DFT results

According to optB88-vdW, a sheet of CuGaBr4 (+1% biaxial strain in its plane) has a CBM depth below vacuum of 5.2 eV.
According to GGA-PBEsol, Rh₆ScC₂S₂ [Pm] has a density of states N(E) averaged over approximately E_F ± 0.4 eV of 0.590 states/eV per atom.
According to PET-OMat-S (machine-learned potential), BaMnSb2 [I4/mmm] has a volume per atom of 31 Å^3/atom. Measurements on it find a volume of 31.22 Å³/atom (diffraction).
At the LDA level, NbIr₂RuO₈ [Cmmm] shows a volume per atom of 11 Å^3/atom.
According to GGA-PBEsol, GaCuF₄ [R3̄m] has a formation energy of -1.8 eV/atom.
According to GGA-PBEsol, NbV₂TiO₈ [Cmmm] ((001) biaxial strain, ε = -1.5%) has a density of states N(E) averaged over approximately E_F ± 0.4 eV of 0.459 states/eV per atom, a DOS spin polarization near E_F of 87.62 %, a highest spin magnetic moment among all atomic sites of 1.297 μB, an elastic strain energy of 6.175 meV per atom and a mean in-plane normal stress in the tension-positive convention of -6.126 GPa.
At the rVV10 level, 2H-tungsten(IV) sulfide [P6₃/mmc] (ε_[112̄0] = -1.5%, uniaxial) shows a volume per atom of 18 Å^3/atom. In the lab, unstrained WS2 (P63/mmc) shows a volume of 17.68 Å³/atom (diffraction).
At the GGA-PBEsol level, Al₂In₂S₅O [C2] (ε_[100] = -1%, uniaxial) shows an a-axis length of 10.62 Å, a cell parameter along the b axis of 6.135 Å, a c lattice constant of 6.404 Å, a theoretical density of 4.318 g/cm^3, an average nearest-neighbor distance of 2.247 Å and a minimum first-shell coordination distance d_min of Al of 2.049 Å.
At the SevenNet-0 (machine-learned potential) level, GePtF6 [R-3m] shows a formation energy of -1.4 eV/atom.
According to LDA, SiSn [Pm3̄m] has a density of states N(E) averaged over approximately E_F ± 0.2 eV of 0.516 states/eV per atom, an avg. Fermi velocity v_F of 14.06 10⁵ m/s and an energy relative to the Pm phase of 377.1 meV per atom.
At the LAK level, VCr₅C₄ [P3̄m1] (remark: doubtful: it includes the strain energy of another functional's geometry) shows a formation energy of 0.3 eV/atom.
According to PET-OMAD-S (machine-learned potential), ZrSi₃O₈ [Cmmm] has a volume per atom of 9 Å^3/atom.
At the PET-OMat-S (machine-learned potential) level, Mo₆C₅ [C2/m] shows a G_H of 134.4 GPa, a Hill-averaged Young's modulus of 352.9 GPa, a polycrystalline Poisson's ratio ν (Hill average) of 0.313, a longitudinal sound velocity v_l (polycrystalline) of 7.492 km s⁻¹, a v_t (polycrystal) of 3.910 km s⁻¹ and an elastic Debye temperature θ_D of 587.1 K.
According to GGA-PBE, Ir6Pt [R-3m] (+0.5% uniaxial strain along [0001]) has a density of states N(E) averaged over approximately E_F ± 0.2 eV of 1.098 states/eV per atom, an elastic strain energy of 0.578 meV per atom and an applied uniaxial stress (σ > 0 for tension) of 2.532 GPa.
According to LAK, awaruite (FeNi₃) has a magnetization M of 1.4 μ_B/atom. In experiments on it, the saturation moment per atom is 1.2 μB (Cu3Au type, 0 K, ordered state).
According to PET-MAD-S 1.6 (machine-learned potential), Cd₂Ru₂LaB [P4/mmm] ((001) biaxial strain, ε = +1.5%) has a volume per atom of 18 Å^3/atom.
According to PBE+D3(BJ), MoW₃S₂Se₆ [P3m1] (ε_[11̄00] = -3%, uniaxial) has a volume per atom of 19 Å^3/atom.
At the r²SCAN level, elpasolite LuNaCs₂Cl₆ (remark: doubtful) shows an orientationally averaged effective hole mass (harmonic average) of 1.765 m₀.
At the HSE06@PBE level, AlGaIn₂N₄ [P3m1] shows a calculated minimum direct band gap of 1.384 eV.
At the HSE06@PBE level, zinc-blende silver monobromide shows a calculated energy gap of 2.4 eV. As measured, AgBr (phase not stated) has a band gap of 2.7 eV (50 K).
At the HSE06 level, IrMn₃N [P4̄m2] shows a highest spin magnetic moment among all atomic sites of 3.748 μB.
According to HSE06, a freestanding sheet of MoWS₄ (uniaxially strained by -0.75% along a shortest lattice vector) has a calculated energy gap of 2.3 eV.
At the GW (G0W0 from PBE) level, Ti₂CaPbO₆ [P4/mmm] shows a calculated energy gap of 3.1 eV.
At the SevenNet-l3i5 (machine-learned potential) level, Sc3GaN4 [Cmmm] shows a formation energy of -1.5 eV/atom.